compound, space group, system, method, remark, maximum zone-center phonon frequency (no LO-TO splitting) [cm⁻¹], expt.
La2Pd2Ge, No. 71, -, DFT (PBEsol), without LO-TO splitting, 178, -
TiPd3Si8, No. 221, -, HSE06 hybrid DFT, without LO-TO splitting, 383, -
AlBP2, No. 115, under 8 GPa, DFT (PBEsol), without LO-TO splitting, 706, -
LaBiCu2O2Te2, No. 99, cell parameters taken from LaYCu2O2Te2, r2SCAN meta-GGA, without LO-TO splitting, 407, -
Pb2Zn2SSe3, No. 160, -, r2SCAN meta-GGA, without LO-TO splitting, 245, -
Rb2AuH5, I4mm, -, PET-MAD-S 1.6+D3(BJ) (machine-learned potential), without LO-TO splitting, 2114, -
V3Mo2, No. 166, "-2.25% uniaxial deformation along [0001], cell otherwise fixed", r2SCAN meta-GGA, without LO-TO splitting, 287, -
Zr3CuPtNiAl3, No. 174, -, EAM (force field), without LO-TO splitting, 322, -
Mg3AgCu2, No. 164, -, PET-OMat-S (machine-learned potential), without LO-TO splitting, 266, -
KCaBr3, No. 63, -, DFT (PBEsol), without LO-TO splitting, 219, -
LaYSn2, No. 38, -, SevenNet-l3i5 (machine-learned potential), without LO-TO splitting, 147, -
Ga5PAsSb3, R3m, on the lattice of Al5PAsSb3, r2SCAN meta-GGA, without LO-TO splitting, 344, -
Ba2SrAl2As4, No. 12, -, r2SCAN meta-GGA, without LO-TO splitting, 374, -
SnCl2, No. 12, "biaxially strained by +2.4% in the (100) plane, cell otherwise fixed", DFT-LDA, without LO-TO splitting, 232, -
Ba3Mg3Sb2AsH3, R3, -, DFT (PBEsol), without LO-TO splitting, 942, -
In4GaP4As, No. 119, -, DFT (PBEsol), without LO-TO splitting, 334, -
Ag2Ga2SSe3, No. 5, "biaxially strained by +1.6% in the (001) plane, cell otherwise fixed", r2SCAN meta-GGA, without LO-TO splitting, 320, -
SrCaZr2O6, No. 44, -, rigid-ion Morse (force field), without LO-TO splitting, 928, -
BaCu2Al, No. 166, +1.5% [0001] uniaxial strain, HSE06 hybrid DFT, without LO-TO splitting, 295, -
W2MoGeC4, No. 156, "biaxial ε∥ = +0.5%, (11-20) plane", r2SCAN meta-GGA, without LO-TO splitting, 717, -
SrLaNb2O6, No. 121, -, MACE-MPA-0 (machine-learned potential), without LO-TO splitting, 593, -
Zn4SSeTe2, No. 8, +3% [010] uniaxial strain, r2SCAN meta-GGA, without LO-TO splitting, 295, -
K2Li2TiSe4, No. 21, sheared by +0.75% between the [100] and [001] axes, DFT (PBEsol), without LO-TO splitting, 448, -
Cs2SeCl4Br2, No. 139, -, DFT (PBEsol), without LO-TO splitting, 262, -
Pd2AuAl, No. 123, -, DFT (PBEsol), without LO-TO splitting, 327, -
orthorhombic SrZrO3, No. 62, sheared by +4.5% between the [010] and [100] axes, DFT (PBEsol), without LO-TO splitting, 777, -
SiC, C2/m, -1.2% uniaxial strain along [100], PET-OMat-S (machine-learned potential), without LO-TO splitting, 959, "unstrained SiC (3-layer polytype, F-43m): highest zone-centre phonon = 795 cm⁻¹ (Raman)"
LaPdNi4, No. 65, -, HSE06 hybrid DFT, doubtful; without LO-TO splitting, 297, -
Cu2HgSnSeTe3, No. 8, -, MACE-MPA-0 (machine-learned potential), without LO-TO splitting, 181, -
Ag3TaSSe3, No. 160, "biaxial ε∥ = -1.5%, (0001) plane", r2SCAN meta-GGA, without LO-TO splitting, 385, -
ZrAl2, P6/mmm, -, HSE06 hybrid DFT, without LO-TO splitting, 412, -
GaAl2As2Sb, No. 156, -, DFT (PBEsol), without LO-TO splitting, 363, -